DFT results

ordered Mg0.8Zn0.2Rh (P4/mmm) | rev-vdW-DF2 | DOS within ~0.2 eV of EF: 0.684 states/eV per atom
BaSr2S3 (P-3m1), neutral vacant Sr site, 24 atoms/cell | SCAN+rVV10 | calculated largest energy gap near the Fermi level: 2.729 eV | calculated E_LUMO − E_HOMO: 0.000 eV
Au5Cu4Al (P4/mmm), neutral Au antisite on the Cu site (next to 1 Al, 8 Au and 5 Cu), vs. pure elements, 40 atoms/cell | r2SCAN+SOC (remark: doubtful: it includes the strain energy of another functional's geometry) | ΔEf: 0.20 eV
Pd5Au2Cu (I4/mmm) | PET-MAD-S 1.6 (machine-learned potential) | GH: 44.11 GPa | Young's modulus (Voigt–Reuss–Hill average): 120.8 GPa | elastic stiffness constant C11: 216.1 GPa | elastic stiffness constant C12: 106.2 GPa | elastic stiffness constant C13: 139.6 GPa | elastic stiffness constant C33: 191.2 GPa
MgFe6Ge4 (R-3m) | MACE-MPA-0 (machine-learned potential) (remark: without LO-TO splitting) | top zone-centre optical mode: 324 cm^-1
Sc2C (discandium carbide) (P-3m1), (10-10) surface, 8.5 Å thick film | WC | work function: 2.73 eV
MgO2 (Pa-3), Ba substituting for Mg, 1 in 16 | optB88-vdW | calculated largest energy gap near the Fermi level: 3.652 eV | calculated E_LUMO − E_HOMO: 3.652 eV [measured: MgO2 (Pa-3): optical gap 4.41 eV (nanostructure, UV-Vis absorption)]
ordered AuBr0.5I0.5 (P42cm), ultrathin sheet, 1-layer slab | DFT-LDA (remark: doubtful) | ionization energy: 4.98 eV
RhAg2Zn5(100) surface (I4/mmm), 5.9 Å thick film | DFT-LDA | calculated bandgap energy: 0.00 eV
W3Mo2S5Se5 (Cm) | HSE06+D3(BJ) | calculated largest energy gap near the Fermi level: 1.494 eV | calculated E_LUMO − E_HOMO: 1.494 eV
hexagonal diamond silicon(10-11) surface (P63/mmc), slab thickness 7.3 Å, H-passivated | r2SCAN meta-GGA | ionization energy: 4.91 eV
V2O5 (vanadium pentoxide) (Fdd2), neutral H interstitial, 28-atom supercell, O-rich conditions | SCAN+rVV10 (remark: doubtful: it includes the strain energy of another functional's geometry) | ΔEf: -0.33 eV